## Li$_{2}$Te$_{2}$O$_{5}$ in C2/c, #15
r2SCAN+rVV10 results
bulk modulus: 40 GPa

## corundum-type Lu$_{2}$S$_{3}$
DFT (PBE) results
bulk modulus: 75 GPa

## AlTi$_{4}$N$_{3}$ MAX phase
r2SCAN meta-GGA results
bulk modulus: 213 GPa
measured: bulk modulus 185 GPa (sound velocities)

## half-Heusler ScNiSb
r2SCAN+rVV10 results
bulk modulus: 116 GPa

## CaOsSi in P4/nmm
r2SCAN meta-GGA results
bulk modulus: 71 GPa

## Sc$_{3}$ReC$_{4}$ in Immm, #71
r2SCAN meta-GGA results
bulk modulus: 202 GPa

## Yb$_{3}$Mg$_{3}$Al$_{2}$Sn in P$\bar{6}$2m, #189
r2SCAN meta-GGA results
bulk modulus: 46 GPa

## RuIrF$_{6}$ in R$\bar{3}$, #148
r2SCAN meta-GGA results
bulk modulus: 60 GPa

## Au2Ga2Bi in P-3m1
r2SCAN meta-GGA results
bulk modulus: 78 GPa

## Gd$_{2}$In in P6$_{3}$/mmc, #194
r2SCAN+rVV10 results
bulk modulus: 56 GPa

## tetragonal CsAuBr₃ perovskite in I4/mmm, #139
r2SCAN+rVV10 results
bulk modulus: 19 GPa

## ZrSi$_{2}$ in Fddd, #70
DFT (PBE) results
bulk modulus: 131 GPa

## CaRuAl2 in Cmcm
r2SCAN meta-GGA results
bulk modulus: 55 GPa

## ThPt$_{2}$Si$_{2}$ in P4/nmm, #129
r2SCAN meta-GGA results
bulk modulus: 181 GPa

## Mg$_{3}$Ti$_{4}$V$_{2}$N$_{9}$ in I4$_{1}$/a, #88, spin polarization neglected
r2SCAN meta-GGA results
bulk modulus: 247 GPa

## 2H-LiTaS$_{2}$
r2SCAN meta-GGA results
bulk modulus: 89 GPa

## ZrCoSi in Pnma, #62, spin polarization neglected
r2SCAN meta-GGA results
bulk modulus: 180 GPa

## GdIr2Si2 in P4/nmm
r2SCAN meta-GGA results
bulk modulus: 191 GPa

## Li$_{2}$TiSiO$_{5}$ in P$\bar{1}$, #2
r2SCAN meta-GGA results
bulk modulus: 85 GPa

## CsNaHfTe$_{3}$ in C2/c, #15
r2SCAN+rVV10 results
bulk modulus: 21 GPa

## ScBeGa in P6$_{3}$/mmc, #194
r2SCAN meta-GGA results
bulk modulus: 96 GPa

## LiSi$_{2}$B in P4$_{2}$/mnm, #136
r2SCAN meta-GGA results
bulk modulus: 100 GPa

## Mo$_{2}$RuB$_{2}$ in P4/mbm, #127
r2SCAN meta-GGA results
bulk modulus: 320 GPa

## Zr$_{4}$Pt$_{3}$Be$_{2}$Si$_{3}$ in Pm, #6
r2SCAN meta-GGA results
bulk modulus: 171 GPa

## Heusler GdAu$_{2}$In
r2SCAN meta-GGA results
bulk modulus: 97 GPa

## Y$_{2}$ReIr$_{3}$B$_{4}$ in C2, #5
DFT (PBE) results
bulk modulus: 191 GPa

## LiPd$_{4}$Cd$_{3}$ in P4/mmm, #123, spin polarization neglected
r2SCAN meta-GGA results
bulk modulus: 115 GPa

## chalcopyrite CaGeN$_{2}$
r2SCAN+rVV10 results
bulk modulus: 129 GPa

## TlBiS$_{2}$ in C2/c, #15
r2SCAN+rVV10 results
bulk modulus: 27 GPa
measured: TlBiS2 (R-3m): bulk modulus 37.6 GPa

## La$_{2}$Cu$_{2}$Br in P$\bar{6}$m2, #187, spin polarization neglected
r2SCAN meta-GGA results
bulk modulus: 47 GPa

## roquesite (CuInS$_{2}$)
r2SCAN+rVV10 results
bulk modulus: 77 GPa
measured: bulk modulus 75 GPa

## PbAuI$_{3}$ in R$\bar{3}$, #148
r2SCAN+rVV10 results
bulk modulus: 18 GPa